DFT results

We ran r2SCAN+U on Sr2TiMoO6 [I4/m, #87] and found that its theoretical E_g^dir is 0.62 eV. When Mg3P2 [P-3m1, #164] is calculated with r2SCAN+rVV10, the theoretical bandgap energy is 1.58 eV. When Mg3P2 (Ia-3) is measured, the band gap is 1.6 eV (approximate value). When Y6PdI10 [P-1, #2] is calculated with r2SCAN+rVV10, the theoretical bandgap energy is 0.48 eV. We ran r2SCAN on K2CO3 [P63/mmc, #194] and found that its theoretical bandgap energy is 4.08 eV. We ran r2SCAN+rVV10 on Cs3Zr2I9 [P63/mmc, #194] and found that its formation enthalpy is -1.43 eV per atom. When Ba2Sr3Mn5O15 [P4/mmm] is calculated with r2SCAN+U, the theoretical E_g^dir is 0.72 eV. We ran PBE on BiAcTe [I4/mmm, #139] and found that its mass per unit volume is 8.72 g/cm^3, its E_compound − E_competing phases is -66 meV/atom, its crystal binding energy relative to isolated atoms is 4.08 eV per atom and its D(E_F) is 0.16 per eV per atom. We ran r2SCAN on KNaFe4O7 [P63mc, #186] and found that its formation enthalpy is -1.71 eV per atom. We ran r2SCAN on GdNi [Cmcm, #63] and found that its highest magnetic moment on any atom is 7.16 Bohr magnetons, its saturation magnetization is 2.13 T, its spin polarization ratio at the Fermi energy (absolute value) is 12 % and its FM stabilisation energy against the most favourable competing order is 9 meV per magnetic atom. Measurements on GdNi (Cmcm) find a saturation moment per atom of 3.6 μB (orthorhombic CrB type, earlier magnetization measurement). When Os6GaB3 [P-6m2] is calculated with r2SCAN, the bulk modulus B_0 is 343 GPa. We ran r2SCAN+U on NaV2O5 [Cmcm] and found that its formation enthalpy is -2.38 eV per atom. We ran r2SCAN on Ni2Sn3As3 [R-3, #148] (non-spin-polarized) and found that its cell volume per atom is 20.7 Å3/atom. When Cs9Mn5F24 [P4/mmm, #123] is calculated with r2SCAN+U, the formation enthalpy is -2.98 eV per atom. When OsTcI4Cl2 [C2/m, #12] is calculated with r2SCAN+rVV10, the cell volume per atom is 30.6 Å3/atom. We ran r2SCAN on Na2AuBi [F-43m] and found that its mass per unit volume is 8.22 g/cm^3, its E_compound − E_competing phases is 83 meV/atom, its crystal binding energy relative to isolated atoms is 2.33 eV per atom and its D(E_F) is 0.11 per eV per atom. When CaSnSiO5 [C2/c, #15] is calculated with PBE, the formation enthalpy is -2.48 eV per atom. When ZrCuSiP [P4/nmm, #129] (compare: mixture) is calculated with LDA, the theoretical Kohn–Sham gap in the local-density approximation (LDA) is 0.00 eV. When CsMn4Sb3 [P4/mmm, #123] is calculated with r2SCAN+rVV10, the formation enthalpy is -0.34 eV per atom. When CrVO4 [P2/c] is calculated with r2SCAN+U, the cell volume per atom is 9.6 Å3/atom. Experiment gives CrVO4 (Cmcm) a volume of 11.38 Å³/atom (diffraction). When GdYF6 [P21/m, #11] is calculated with r2SCAN (remark: the magnetic order is undecided), the highest magnetic moment on any atom is 6.89 Bohr magnetons, the saturation magnetization is 0.83 T and the FM stabilisation energy against the most favourable competing order is 0.0 meV per magnetic atom. When Th3C2S2 [R-3m, #166] is calculated with r2SCAN+rVV10, the mass per unit volume is 7.98 g/cm^3, the E_compound − E_competing phases is 394 meV/atom and the crystal binding energy relative to isolated atoms is 6.86 eV per atom. We ran r2SCAN+rVV10 on La4Sb3O4 [Amm2, #38] and found that its magnetic moment per atom is 0.00 μB per atom. When Li6Mn5O12 [C2] is calculated with r2SCAN+U, the mass per unit volume is 4.07 g/cm^3. We ran r2SCAN on TaNi2 [I4/mmm] and found that its mass per unit volume is 12.80 g/cm^3, its crystal binding energy relative to isolated atoms is 6.07 eV per atom and its D(E_F) is 0.39 per eV per atom.